Crystal & Space group & Functional & Result & measured \\
\hline
KTaO3 & Cmmm & HSE03 & calculated E_g 3.40 eV & KTaO3 (Pm-3m): band gap 3.5 eV (powder, diffuse reflectance) \\
tetragonal Zn3MgBa4Ge4 & #121 & PBEsol & ΔE_f -0.52 eV per atom & - \\